Fe$_2$CoNiB$_4$ (Pm, no. 6), +2% biaxial (001) strain at constant perpendicular cell length by vdW-DF → magnetic moment 0.17 μB per atom
niobium ditelluride, two-dimensional structure by PW91 → density of states within about 0.2 eV of the Fermi level 0.774 states/eV per atom
zinc-blende GaP (F-43m) by HSE06 hybrid DFT → computed smallest direct gap 2.565 eV; vs experiment: smallest direct gap = 2.78 eV (zincblende, 300 K, at zone centre)
RhCo (P$\bar{6}$m2, no. 187) by GGA-PBEsol → volume 12.2 Å³ per atom
BaAl$_2$TiO$_6$ (I$\bar{4}$2m, no. 121) by GGA-PBEsol → electron effective mass 1.41 electron masses
AuCu5I6 (P3m1), +2% biaxial strain in the (11-20) plane, other dimensions held by MACE-MPA-0 (machine-learned potential) → energy relative to the unstrained cell 6.085 meV/atom, mean in-plane stress, positive in tension 1.613 GPa
HfWO$_5$ (Pmn2$_1$, no. 31), biaxially strained by +2% in the (010) plane by GGA-PBE → computed band gap 0.76 eV
InAlPAs (Pmm2), +3% biaxial strain in the (001) plane by GGA-PBE → longest distance from As to its first shell of neighbours 2.651 Å, strain normal to the (001) plane -3.173 %
zirconium germanate (P$\bar{4}$m2, no. 115), under 3 GPa by DFT-LDA → electron effective mass 0.26 electron masses
wurtzite AlP (P63mc) by GGA-PBE → shear modulus (Hill average) 45.66 GPa, Young's modulus (Hill average) 115.7 GPa, elastic constant C11 150.0 GPa, elastic constant C12 56.20 GPa, elastic constant C13 40.87 GPa
corundum-type indium oxide by GGA-PBEsol → electron effective mass 0.15 electron masses; vs experiment: In2O3 (Ia-3): electron mass = 0.3 m_e (density-of-states)
germanium monosulfide (R3m, no. 160), +1.5% biaxial (0001) strain at constant perpendicular cell length by GGA-PBE → computed smallest direct gap 0.622 eV; vs experiment: unstrained GeS (Pnma): smallest direct gap = 1.7 eV (single crystal, 20 K, photoreflectance)
SrV2As2O10 (Fdd2) by PBE+U → largest spin moment on one atom 1.090 μB
cinnabar-type HgTe (P3121) by GGA-PBEsol (remark: doubtful) → density of states within about 0.2 eV of the Fermi level 0.502 states/eV per atom
Ga$_4$Ge$_3$ (C2/m, no. 12) by LAK → computed band gap 0.00 eV
A-lanthanum oxide by GGA-PBE (remark: without LO-TO splitting) → highest zone-center phonon 426 cm⁻¹; vs experiment: highest zone-centre phonon = 408 cm⁻¹ (single crystal, Raman spectroscopy)
T2-Ta$_5$B$_2$Si (I4/mcm, no. 140) by GGA-PBEsol → density of states within about 0.4 eV of the Fermi level 0.349 states/eV per atom
TiSiC$_2$ (P3m1, no. 156) by r2SCAN meta-GGA (remark: doubtful) → electron effective mass 0.93 electron masses
Pb4 S1 Se1 Te2 (C2/m, no. 12), uniaxial strain ε = +0.75% along [100] by rev-vdW-DF2 → volume 32.5 Å³ per atom
FeMn$_2$Sn$_2$ (Pnma, no. 62) by GGA-PBE → volume 16.6 Å³ per atom
TiO2(B) (C2/m) by GGA-PBE → energy relative to the Pnma structure -14.59 meV/atom
hcp yttrium by PET-OMat-S (machine-learned potential) (remark: without LO-TO splitting) → highest zone-center phonon 141 cm⁻¹
zinc chloride, two-dimensional structure, biaxial in-plane strain ε = +1% by GGA-PBE → mean distance to the nearest neighbour 2.498 Å, height between the outermost atoms 2.715 Å, shortest distance from Zn to its first shell of neighbours 2.498 Å, longest distance from Zn to its first shell of neighbours 2.498 Å
Pb2ZrTaO6 (P4/mmm) by MACE-MPA-0 (machine-learned potential) → formation energy -2.39 eV per atom
CuSnO$_2$ (I4mm, no. 107) by DFT-LDA → density of states within about 0.2 eV of the Fermi level 0.531 states/eV per atom, mean Fermi velocity 3.169 10⁵ m/s
InGaSe$_2$ (P4/mmm, no. 123), +4.5% biaxial (001) strain at constant perpendicular cell length by GGA-PBEsol → mean distance to the nearest neighbour 2.831 Å, shortest distance from Se to its first shell of neighbours 2.831 Å, longest distance from Se to its first shell of neighbours 2.936 Å
AgCu$_2$Sn (R3m, no. 160), under 2 GPa by r2SCAN meta-GGA → change in volume -1.749 %
HfCd$_3$ (I4/mmm, no. 139) by MACE-MPA-0 (machine-learned potential) → volume 21.2 Å³ per atom
AgLiCu$_2$Te$_2$ (P$\bar{3}$m1, no. 164) by PET-OMAD-S (machine-learned potential) → volume 18.8 Å³ per atom
Zn$_2$SeTe (R3m, no. 160) by HSE03 → computed smallest direct gap 1.259 eV; vs experiment: ZnSe0.5Te0.5 (alloy, F-43m): band gap = 2.3 eV
ScIn4GaN6 (P3m1), +0.5% biaxial strain in the (0001) plane by DFT-LDA → computed band gap 0.46 eV
CuCrSnS$_4$ (Imma, no. 74), applied [100]–[001] shear of +1.5% by GGA-PBEsol → magnetic moment 0.00 μB per atom